{"compound": "LuTaO4", "space_group": "#13", "system": "+0.8% [010] uniaxial strain", "measured": "unstrained LuTaO4 (P2/c): volume 11.92 Å³/atom (diffraction)", "method": "r²SCAN", "mean atomic volume [Å^3/atom]": 12.0}
{"compound": "AcY2Tl3Te6", "space_group": "C2/m", "method": "r²SCAN", "enthalpy of formation [eV/atom]": -1.29}
{"compound": "Sr2RuAlO6", "space_group": "#225", "system": "+1.5% biaxial strain parallel to (001)", "method": "r²SCAN", "remark": "not the ground state", "maximum local spin moment [μ_B]": 1.705, "strain energy per atom [meV per atom]": 5.306, "mean biaxial stress (tension positive) [GPa]": 4.812}
{"compound": "Cu10InSn", "space_group": "C2/m", "method": "vdW-DF3-opt2", "computed bandgap energy [eV]": 0.00}
{"compound": "CrSi2", "space_group": "#70", "system": "+1% biaxial strain parallel to (001)", "measured": "unstrained CrSi2 (P6422): volume 12.02 Å³/atom (diffraction)", "method": "r²SCAN", "mean atomic volume [Å^3/atom]": 11.7}
{"compound": "SrPtZn2", "space_group": "#166", "method": "HISS", "mean atomic volume [Å^3/atom]": 22.5}
{"compound": "MnFe2Ge", "space_group": "Fm-3m", "measured": "MnFe2Ge (alloy, P63/mmc): saturation moment per atom 1.375 μB (saturation magnetization)", "method": "HLE17", "magnetic moment [Bohr magnetons per atom]": 1.83}
{"compound": "In4Al3As2Bi5", "space_group": "#160", "method": "r²SCAN", "enthalpy of formation [eV/atom]": -0.11}
{"compound": "Sc2Se2Te", "space_group": "#71", "method": "DD-r²SCANH", "computed lowest direct band-gap energy E_dir [eV]": 2.131}
{"compound": "TeO3", "space_group": "#167", "system": "at p = 4 GPa", "method": "PBEsol", "polycrystalline shear modulus in the Voigt-Reuss-Hill approximation [GPa]": 105.4, "Young's modulus E in the Hill approximation [GPa]": 244.2, "elastic stiffness constant C11 [GPa]": 224.5, "elastic stiffness constant C12 [GPa]": -0.72, "elastic stiffness constant C13 [GPa]": 100.9, "elastic stiffness constant C33 [GPa]": 289.4}
{"compound": "SnGe6C", "space_group": "#8", "method": "PET-OMAD-S (machine-learned potential)", "enthalpy of formation [eV/atom]": 0.28}
{"compound": "PdPtAgGa", "space_group": "#139", "system": "+1% biaxial strain parallel to (001)", "method": "r²SCAN", "density of states N(E) averaged over approximately EF ± 0.2 eV [states/eV per atom]": 0.274, "strain energy per atom [meV per atom]": 1.555, "mean biaxial stress (tension positive) [GPa]": 1.511}
{"compound": "SrCaO2", "space_group": "P4/mmm", "system": "at 2 GPa", "method": "r²SCAN", "remark": "without LO-TO splitting", "highest phonon wavenumber at q = 0 (without LO–TO splitting) [cm⁻¹]": 395}
{"compound": "LiPbF3", "space_group": "#160", "method": "r²SCAN", "mean atomic volume [Å^3/atom]": 12.0}
{"compound": "HfZr3O2", "space_group": "#12", "method": "PBEsol", "mean atomic volume [Å^3/atom]": 15.3}
{"compound": "VGe2W3", "space_group": "#123", "method": "AM05", "enthalpy of formation [eV/atom]": 0.17}
{"compound": "Ag2CdSnSe4", "space_group": "I-42m", "system": "+1.5% biaxial strain in the (110) plane", "method": "r²SCAN", "remark": "without LO-TO splitting", "highest phonon wavenumber at q = 0 (without LO–TO splitting) [cm⁻¹]": 224}
{"compound": "FeRuSi2", "space_group": "P4/mmm", "method": "WC", "remark": "doubtful: the average over energy may be far from the value at the Fermi level itself, and can even change the other way", "density of states N(E) averaged over approximately EF ± 0.4 eV [states/eV per atom]": 0.303}
{"compound": "MgCd2HgS4", "space_group": "#121", "method": "rev-vdW-DF2", "direction-averaged hole mass mh (harmonic mean) [mₑ]": 0.387}
{"compound": "InGa6P7", "space_group": "I-4m2", "method": "PET-MAD-S 1.6 (machine-learned potential)", "enthalpy of formation [eV/atom]": -0.49}
{"compound": "BaZnGa", "space_group": "#44", "method": "HSE03+SOC", "mean atomic volume [Å^3/atom]": 27.0}
{"compound": "FePt3B2", "space_group": "#42", "system": "in the unit cell of FeNi3B2", "method": "r²SCAN", "computed bandgap energy [eV]": 0.00}
{"compound": "Rb4KH5", "space_group": "R-3m", "method": "r²SCAN+D4", "ε(0)": 7.3}
{"compound": "PtAu", "space_group": "P63/mmc", "method": "MACE-MPA-0 (machine-learned potential)", "E − E(CuPt-type) [meV per atom]": 9.13}
{"compound": "HfAlC2", "space_group": "#123", "method": "PET-OMAD-S (machine-learned potential)", "remark": "without LO-TO splitting", "highest phonon wavenumber at q = 0 (without LO–TO splitting) [cm⁻¹]": 687}
{"compound": "Rb2LiYI6", "space_group": "#225", "method": "WC", "remark": "without LO-TO splitting", "highest phonon wavenumber at q = 0 (without LO–TO splitting) [cm⁻¹]": 248}
{"compound": "ScIn3GaN5", "space_group": "#160", "method": "PET-MAD-S 1.6+D3(BJ) (machine-learned potential)", "remark": "without LO-TO splitting", "highest phonon wavenumber at q = 0 (without LO–TO splitting) [cm⁻¹]": 684}
{"compound": "CrMnAl", "space_group": "I4mm", "method": "LDA", "enthalpy of formation [eV/atom]": -0.25}
{"compound": "Sr2AlNbO6", "space_group": "Fm-3m", "system": "+1.6% uniaxial strain along [110]", "method": "PBEsol", "wavenumber of the lowest-lying optical phonon at the Brillouin zone centre (negative if imaginary) [cm⁻¹]": -60.98, "one-third of the trace of the high-frequency dielectric tensor": 4.640, "mean long-wavelength refractive index": 2.154}
{"compound": "rock-salt RaSe", "space_group": "Fm-3m", "method": "HSE06", "computed lowest direct band-gap energy E_dir [eV]": 3.189}
{"compound": "Ga2Al3As5", "space_group": "#5", "method": "PET-OMAD-S (machine-learned potential)", "polycrystalline shear modulus in the Voigt-Reuss-Hill approximation [GPa]": 36.68, "Young's modulus E in the Hill approximation [GPa]": 92.75, "ν_VRH": 0.265, "theoretical Vickers hardness (Hv, empirical model) [GPa]": 5.538, "longitudinal wave speed cL in a polycrystal [km s⁻¹]": 5.147, "S-wave velocity of the polycrystalline material [km s⁻¹]": 2.913}
{"compound": "SrMg5Bi4", "space_group": "#164", "method": "HSE06", "computed lowest direct band-gap energy E_dir [eV]": 0.623}